{"compound": "Bi2SeTe2", "system": "sheet", "method": "GGA-PBE", "calculated lowest direct bandgap [eV]": 1.186}
{"compound": "Pd₃Nb₂Se₈", "space_group": "Pbam", "method": "PBE0", "calculated lowest direct bandgap [eV]": 1.838}
{"compound": "zinc tin trioxide", "space_group": "R32", "system": "started as R3", "measured": "ZnSnO3 (R-3): optical gap = 3.7 eV (at an unstated temperature, by optical absorption)", "method": "HSE06@PBE", "calculated lowest direct bandgap [eV]": 3.066}
{"compound": "Rb2SnBr6", "space_group": "Fm-3m", "system": "on the lattice of Rb2SnI6", "method": "HSE06@PBE", "calculated lowest direct bandgap [eV]": 2.724}